When a (11-20) slab of ordered In0.5Al0.5Sb (R3m) (9.1 Å thin film) is calculated with HSE06@PBE, the calculated smallest direct gap is 1.489 eV. We ran rSCAN on In2GaAlSe6 (Cm) and found that its calculated smallest direct gap is 1.589 eV. We ran HSE on the (010) surface of Sr3P4 (Fdd2) (8.6 Å film) and found that its calculated smallest direct gap is 1.703 eV. When a (110) slab of antifluorite sodium selenide (Fm-3m) (14.5 Å thin film) is calculated with r²SCAN, the calculated smallest direct gap is 2.642 eV. We ran BLYP on a (100) slab of LiGaSSe (Pmn2_1) (9.7 Å thin film) and found that its calculated smallest direct gap is 2.103 eV. We ran HSE on a (11-20) slab of Al3As2Sb (P3m1) (8.3 Å thin film) and found that its calculated smallest direct gap is 1.887 eV. We ran HSEsol on the (110) surface of zinc-blende AlAs (F-43m) (4.0 Å film) and found that its calculated smallest direct gap is 2.902 eV. Measurements on bulk AlAs (cubic, F-43m) find a smallest direct gap of 2.95 eV. When Bi2Sb2Se3STe2 (Pm) is calculated with PBE+D3, the calculated smallest direct gap is 0.527 eV. We ran HSE on a (001) slab of rock salt lead telluride (13.1 Å thin film) and found that its calculated smallest direct gap is 1.626 eV. Measurements on bulk PbTe (rocksalt, Fm-3m) find a smallest direct gap of 0.32 eV (300 K, direct). When the (11-20) surface of HgMg3S3Se (P3m1) (4.1 Å film) is calculated with WC, the calculated smallest direct gap is 2.724 eV. We ran r²SCAN on α-lithium aluminate (R-3m) and found that its calculated smallest direct gap is 7.281 eV. When a (110) slab of ZnSe (zinc selenide) (8.1 Å thin film) is calculated with HSE, the calculated smallest direct gap is 2.897 eV. Measurements on ZnSe (F-43m) find a band gap of 2.7 eV (p-type). We ran PW91 on a (010) slab of ordered Sc0.5Al0.5N (C2/m) (7.6 Å thin film) and found that its calculated smallest direct gap is 0.791 eV. When a (110) film of AlP (aluminum phosphide) (thickness ≈ 8 Å, N substituted for the outermost P) is calculated with r²SCAN+D4, the calculated smallest direct gap is 1.009 eV. When a (11-20) slab of Sc3C2F (P-3m1) (6.6 Å thin film) is calculated with rSCAN, the calculated smallest direct gap is 1.002 eV. We ran HSE06@PBE on a (100) slab of Sr2Ca2SiGe (Pmn2_1) (9.8 Å thin film) and found that its calculated smallest direct gap is 0.586 eV. We ran PBE0@PBE on a sheet of 1T-HfSe2 (P-3m1) (3 layers) and found that its calculated smallest direct gap is 3.031 eV. In the lab, bulk HfSe2 (1T, P-3m1) shows a smallest direct gap of 2.02 eV (reflectivity). When a (11-20) slab of ordered Mg0.2Zn0.8S (R3m) (7.8 Å thin film) is calculated with HSEsol, the calculated smallest direct gap is 3.797 eV. When a (100) slab of β-InGaO3 (6.5 Å thin film) is calculated with HSE06@PBE (remark: doubtful: differences from other cells or methods may come from unequal k-meshes, smearings or other settings), the calculated smallest direct gap is 3.392 eV. As measured, bulk InGaO3 (β-Ga2O3 type, C2/m) has a band gap of 3.3 eV (approximate). We ran HSE06@PBE on a (11-20) slab of GaAlAsSb (R3m) (10.6 Å thin film) and found that its calculated smallest direct gap is 1.377 eV. When PAsO4 (Pnma) is calculated with HSE06@PBE, the calculated smallest direct gap is 6.516 eV. When alpha-ytterbium dihydride is calculated with LDA, the calculated smallest direct gap is 0.301 eV. When the (001) surface of InAlO3 (C2/m) (5.9 Å film) is calculated with GGA-PBE, the calculated smallest direct gap is 1.062 eV. When a (010) slab of ordered Sn0.25Si0.75 (Fmm2) (H-passivated thin film, t = 19.3 Å) is calculated with HSE06@PBE, the calculated smallest direct gap is 1.065 eV.